Simulation summary

moissanite-6H (SiC), initial space group P63mc, form 2 / PBE / calculated direct gap E_g,dir: 3.138 eV [lab value: SiC (3C, F-43m): smallest direct gap 6.0 eV (298 K)]
MoTe2, sheet, under an in-plane biaxial strain of +1% / HSE06 / calculated direct gap E_g,dir: 1.641 eV
ordered In0.75Ga0.125Al0.125N (space group P3m1), -4.5% strain applied along the [0001] axis / HSE06@PBE / calculated direct gap E_g,dir: 1.404 eV
Al2InScO6 (space group R3) / HSE06 / calculated direct gap E_g,dir: 5.279 eV
Te6O11Br2 (space group Cmcm), +4.5% shear, axes [001] and [010] / PBE / calculated direct gap E_g,dir: 2.537 eV
ordered YSc0.5In0.5N2 (space group R-3m) / HSE06+D3(BJ)-ATM / calculated direct gap E_g,dir: 2.598 eV
MgCdGeSiO6 (space group R3) / r²SCAN+rVV10 / calculated direct gap E_g,dir: 4.005 eV
Na3AgH4O4 (space group Cm), -0.75% uniaxial strain along [010] / PBEsol / calculated direct gap E_g,dir: 1.206 eV
Cs4SnS4 (space group P-43m), +3.6% biaxial strain in the (001) plane / HSE06@PBE / calculated direct gap E_g,dir: 3.333 eV
AlGaZnS4 (space group I-4) / HSE06@PBE / calculated direct gap E_g,dir: 4.053 eV
Rb2AuAlF6 (space group Fm-3m) / GW (G₀W₀@PBEsol) / calculated direct gap E_g,dir: 4.370 eV
PbTiO3 (space group Amm2) / HSE06 / calculated direct gap E_g,dir: 3.716 eV
Li4PbO4 (space group Cmcm) / PBE0@PBE / calculated direct gap E_g,dir: 3.713 eV
ordered W0.5Mo0.5Te2 (space group P-6m2), biaxial ε_∥ = -1.5%, (0001) plane / HSE06@PBE / calculated direct gap E_g,dir: 1.607 eV
ScGaN2 (space group P3m1) / HSE06 / calculated direct gap E_g,dir: 3.250 eV
ordered Mg0.5Zn0.5Cl2 (space group C2/m) / HSE06@PBE / calculated direct gap E_g,dir: 5.916 eV
AlIn2Y2N5 (space group Imm2) / revTPSS / calculated direct gap E_g,dir: 1.443 eV
TiSiO4 (space group F-43m), at 1.5 GPa / GW (G₀W₀@PBE) / calculated direct gap E_g,dir: 7.187 eV
Al2LuLaO6 (space group I-42m), +2% strain applied along the [110] axis / PBEsol / calculated direct gap E_g,dir: 3.829 eV
Pb2TeO5 (space group C2/c) / HSE06@PBE / calculated direct gap E_g,dir: 3.500 eV
LuYO3 (space group R-3c) / PBE / calculated direct gap E_g,dir: 3.129 eV
InAl3NAs3 (space group Cm) / r2SCAN / calculated direct gap E_g,dir: 0.946 eV
SnO2 (space group P41212), at 6 GPa / LAK / calculated direct gap E_g,dir: 1.931 eV [lab value: SnO2 (rutile, P42/mnm) at ambient pressure: band gap 3.62 eV (298 K)]
Ag2CO3 (space group C2/m) / HSE06@PBE / calculated direct gap E_g,dir: 1.989 eV
cubic GaAs / GW (G₀W₀@PBE) / calculated direct gap E_g,dir: 0.954 eV [lab value: band gap 1.43 eV (bulk)]
half-Heusler TiPtGe (space group F-43m), +1.6% biaxial strain in the (001) plane / HSE06 / calculated direct gap E_g,dir: 2.520 eV
Sr2TiSnO6 (space group I4/m), at 6 GPa / r2SCAN / calculated direct gap E_g,dir: 3.800 eV
ordered Al0.8Ga0.2P0.8Sb0.2 (space group Cm), biaxial ε_∥ = -3%, (001) plane / HSE06@PBE / calculated direct gap E_g,dir: 1.215 eV
ordered Na0.5Li0.5BiO3 (space group R3) / HSE06@PBE / calculated direct gap E_g,dir: 1.645 eV
InLiCs2Cl6 (space group P4/mmm), biaxial ε_∥ = +1.6%, (001) plane / HSE06@PBE / calculated direct gap E_g,dir: 2.572 eV
ordered Mg0.5Zn0.5O (space group R-3m), biaxial ε_∥ = -0.5%, (0001) plane / HSE06@PBE / calculated direct gap E_g,dir: 5.193 eV [lab value: Mg0.5Zn0.5O (alloy, P63mc): band gap 4.5 eV (film)]
Janus SnSSe, at 3 GPa / HSE06 / calculated direct gap E_g,dir: 1.731 eV